DFT results

Task: estimate the r²SCAN result for the (0001) surface of Sc2In2S (space group R-3m).
Answer: vacuum work function 3.99 eV

Q: What does r²SCAN give for the (100) surface of PmAu5 (space group F-43m)?
A: The vacuum work function is 4.72 eV.

Task: estimate the r²SCAN result for the (20-21) surface of kagome FeSn (space group P6/mmm).
Answer: vacuum work function 4.24 eV
In experiments on FeSn (hexagonal kagome (alternating Fe3Sn and Sn2 layers), P6/mmm), the work function is 4.1 eV (film, (0001) face, secondary electron cut-off photoemission).

Task: estimate the r2SCAN+rVV10 result for the (011) surface of La5As4Se (space group Immm).
Answer: vacuum work function 3.09 eV

Task: estimate the r²SCAN result for the (100) surface of Ba6RhPt2 (space group Pnnm).
Answer: vacuum work function 2.21 eV

Task: estimate the r²SCAN result for the (10-14) surface of Sc2CO (space group R-3m).
Answer: vacuum work function 3.32 eV

Q: What does r²SCAN give for the (100) surface of RbB6 (space group Pm-3m)?
A: The vacuum work function is 1.52 eV.

Task: estimate the r2SCAN+D4 result for the (0001) surface of LiPt2Bi4 (space group R-3m).
Answer: vacuum work function 3.92 eV

Task: estimate the r²SCAN result for the (10-17) surface of AgGaAl2 (space group R-3m).
Answer: vacuum work function 4.33 eV

Task: estimate the r²SCAN result for the (210) surface of Hf2NbSi2 (space group P4/mbm).
Answer: vacuum work function 4.11 eV

Task: estimate the r²SCAN result for the (310) surface of AgIn2 (space group Fm-3m).
Answer: vacuum work function 4.08 eV

Task: estimate the r2SCAN+rVV10 result for the (311) surface of Ta3Ru5B2 (space group P4/mbm).
Answer: vacuum work function 4.61 eV

Q: What does r²SCAN give for the (40-1) surface of Hf3Be2B4 (space group C2/m)?
A: The vacuum work function is 4.24 eV.

Task: estimate the r²SCAN result for the (10-12) surface of Cr5Si (space group P-3m1).
Answer: vacuum work function 3.75 eV

Task: estimate the r²SCAN result for the (101) surface of TaMoB (space group P4/mbm).
Answer: vacuum work function 3.81 eV

Q: What does r²SCAN give for the (010) surface of Hf5ZrN5 (space group C2/m)?
A: The vacuum work function is 2.73 eV.

Q: What does r²SCAN give for the (130) surface of V3GaC (space group Cmcm)?
A: The vacuum work function is 4.71 eV.

Task: estimate the r2SCAN+rVV10 result for the (107) surface of Ba2Cd (space group I4/mmm).
Answer: vacuum work function 2.50 eV

Q: What does r2SCAN+rVV10 give for the (110) surface of B2 LaMg (space group Pm-3m)?
A: The vacuum work function is 3.19 eV.

Task: estimate the r²SCAN result for the (211) surface of ZrZnAl2 (space group P4/mmm).
Answer: vacuum work function 4.07 eV

Task: estimate the r²SCAN result for the (221) surface of Co2RuSn (space group Fm-3m).
Answer: vacuum work function 4.78 eV

Task: estimate the r²SCAN result for the (021) surface of TiTaN (space group Cmmm).
Answer: vacuum work function 4.34 eV

Q: What does r²SCAN give for the (010) surface of HfZr5N3 (space group C2/m)?
A: The vacuum work function is 3.06 eV.

Q: What does r²SCAN give for the (10-10) surface of Ti2TaAlC2 (space group P63/mmc)?
A: The vacuum work function is 3.91 eV.